Simulation summary

Ga7N2P5 (I-4m2), Cd substituting for Ga (site 4 of 4), 7.14% Cd; r²SCAN; a-axis lattice constant 3.670 Å; c 36.66 Å; mean dopant–neighbour distance over the 4 closest atoms 2.475 Å; change in average atomic volume 1.483 %
Al4Se3S2 (C2/m); r²SCAN; a-axis lattice constant 12.42 Å; b-axis lattice constant 3.658 Å; c 9.108 Å; density 3.853 g cm⁻³; mean NN distance 2.491 Å; conventional unit cell angle β 121.6 °
rhombohedral ordered K₀.₈Na₀.₂At (R3̄m); HSE06; a-axis lattice constant 5.076 Å; c 62.66 Å
AgIn6Au5Sn3 (P1), Bi substituting for In (site 1 of 6), 1 in 12; PBEsol; a-axis lattice constant 4.599 Å; b-axis lattice constant 8.061 Å; c 10.39 Å; mean dopant–neighbour distance over the 10 closest atoms 3.162 Å; change in average atomic volume 1.178 %
SrGaAlS4 (P4/nbm); r²SCAN; a-axis lattice constant 7.486 Å; c 5.947 Å
cubic Nb₃Te (Pm3̄n), Ga at the Nb position, 1 out of 24; r²SCAN; a-axis lattice constant 5.275 Å; mean dopant–neighbour distance over the 14 closest atoms 3.081 Å; change in average atomic volume 0.297 %
tetragonal MoRu₃Si₂ (P4/mmm), Co at the Ru position (13-fold site), 1 out of 12; r²SCAN; a-axis lattice constant 2.851 Å; c 9.539 Å; mean dopant–neighbour distance over the 13 closest atoms 2.686 Å; change in average atomic volume -0.997 %
ScTi2Ir9 (P4/mmm), Ag substituting for Ir (site 1 of 4), 11.1% Ag; r²SCAN; a-axis lattice constant 3.901 Å; c 11.64 Å; mean dopant–neighbour distance over the 12 closest atoms 2.813 Å; change in average atomic volume 1.530 %
Sr2MoO5 (C2/m), W substituting for Mo, 1 in 4; r²SCAN; a-axis lattice constant 12.56 Å; b-axis lattice constant 6.331 Å; c 7.116 Å; mean dopant–neighbour distance over the 4 closest atoms 1.782 Å; change in average atomic volume 0.167 %
monoclinic Sc₆SiS₅ (C2/m); r²SCAN; a-axis lattice constant 6.437 Å; b-axis lattice constant 11.17 Å; c 6.450 Å; density 3.480 g cm⁻³; mean NN distance 2.605 Å; conventional unit cell angle β 109.4 °
Zr5MnSb3 (P63/mcm), Ti substituting for Zr (8-fold site), 1 in 20; r²SCAN; a-axis lattice constant 8.652 Å; c 5.799 Å; mean dopant–neighbour distance over the 8 closest atoms 2.983 Å; change in average atomic volume -1.056 %
ScAuIn, (112̄0)-oriented slab, thickness t ≈ 9 Å; PBEsol; a-axis lattice constant 3.195 Å; b-axis lattice constant 8.061 Å; mean NN distance 2.796 Å; height difference Δz between the highest and lowest atoms 7.912 Å
orthorhombic Ca₂SnO₄ (Pbam), Ba at the Ca position, 1 out of 8; r²SCAN; a-axis lattice constant 5.829 Å; b-axis lattice constant 9.882 Å; c 3.290 Å; mean dopant–neighbour distance over the 7 closest atoms 2.624 Å; change in average atomic volume 3.984 %
moissanite-6H (SiC), Cu at the Si position (site 1 of 3), 1 out of 24; r²SCAN; a-axis lattice constant 3.082 Å; c 15.15 Å; mean dopant–neighbour distance over the 4 closest atoms 2.004 Å; change in average atomic volume 0.564 %
tetragonal Ba₂As (I4/mmm), Sn at the As position, 1 out of 10; r²SCAN; a-axis lattice constant 5.077 Å; c 18.08 Å; mean dopant–neighbour distance over the 9 closest atoms 3.614 Å; change in average atomic volume 2.229 %
orthorhombic Ca₅InGa₂ (Fmmm); r²SCAN; a-axis lattice constant 11.40 Å; b-axis lattice constant 11.40 Å; c 14.98 Å
tetragonal Ti₃Ag₂ (I4/mmm); r²SCAN; a-axis lattice constant 3.192 Å; c 16.64 Å
orthorhombic BaCu₂Ga₅ (Immm), Ni at the Cu position, 1 out of 8; r²SCAN; a-axis lattice constant 4.159 Å; b-axis lattice constant 7.098 Å; c 10.09 Å; mean dopant–neighbour distance over the 7 closest atoms 2.467 Å; change in average atomic volume -0.489 %
tetragonal Cu₃PS₄ (I4̄2m), As at the P position, 1 out of 4; r²SCAN; a-axis lattice constant 5.207 Å; c 10.25 Å; mean dopant–neighbour distance over the 4 closest atoms 2.237 Å; change in average atomic volume 1.410 %
Ti2AgAl3 (C2/m); r²SCAN; a-axis lattice constant 3.955 Å; b-axis lattice constant 12.42 Å; c 3.920 Å
Zr3Pt4Si4 (C2/m), Al substituting for Si (next to 6 Pt and 3 Zr), 1 in 12; r²SCAN; a-axis lattice constant 7.913 Å; b-axis lattice constant 13.08 Å; c 4.027 Å; mean dopant–neighbour distance over the 9 closest atoms 2.671 Å; change in average atomic volume 0.389 %
LaCoPdP2 (Cmme), In substituting for Pd, 1 in 6; r²SCAN; a-axis lattice constant 5.890 Å; b-axis lattice constant 5.895 Å; c 9.523 Å; mean dopant–neighbour distance over the 4 closest atoms 2.655 Å; change in average atomic volume 1.671 %
orthorhombic In₂SnO₅ (Cmcm); r²SCAN; a-axis lattice constant 4.019 Å; b-axis lattice constant 10.73 Å; c 10.50 Å
rhombohedral ordered Mg₁.₅Zn₀.₅GeO₄ (R3̄m); r²SCAN; a-axis lattice constant 5.865 Å; c 14.24 Å
monoclinic Hg₂Mo₂O₇ (P2/c), Cd at the Hg position, 1 out of 8; HSE06; a-axis lattice constant 5.999 Å; b-axis lattice constant 4.023 Å; c 14.70 Å; mean separation between the doped site and its nearest neighbour (NN) 2.115 Å; change in average atomic volume -0.908 %
WC-type ZrTe; r²SCAN; a-axis lattice constant 3.804 Å; c 3.872 Å [experimental value: a = 3.763, c = 3.862 Å (diffraction)]
stannite Cu₂ZnGeS₄; r²SCAN; a-axis lattice constant 5.282 Å; c 10.62 Å [experimental value: a = 5.342, c = 10.513 Å (stannite, 300 K)]
cubic BaFeO₃, Cd at the Fe position, 1 out of 7; r²SCAN; a-axis lattice constant 4.005 Å; mean dopant–neighbour distance over the 6 closest atoms 2.253 Å; change in average atomic volume 5.074 %
orthorhombic ordered HgS₀.₂₅Se₀.₇₅ (Pmm2), P at the Se position (site 1 of 2), 1 out of 12; r²SCAN; a-axis lattice constant 4.294 Å; b-axis lattice constant 8.599 Å; c 6.129 Å; mean dopant–neighbour distance over the 4 closest atoms 2.454 Å; change in average atomic volume -1.230 %
orthorhombic BaTiO₃ (C222₁), Ca at the Ti position (site 1 of 2), 1 out of 6; r²SCAN; a-axis lattice constant 5.889 Å; b-axis lattice constant 10.04 Å; c 14.57 Å; mean dopant–neighbour distance over the 6 closest atoms 2.267 Å; change in average atomic volume 7.860 %
full-Heusler MnCo₂Si, Be at the Co position, 1 out of 16; r²SCAN; a-axis lattice constant 5.578 Å; mean dopant–neighbour distance over the 8 closest atoms 2.402 Å; change in average atomic volume -0.338 %
BaMoO3 (R-3m), Ce substituting for Ba, 1 in 7; r²SCAN; a-axis lattice constant 5.697 Å; c 6.984 Å; mean dopant–neighbour distance over the 12 closest atoms 2.780 Å; change in average atomic volume -0.648 %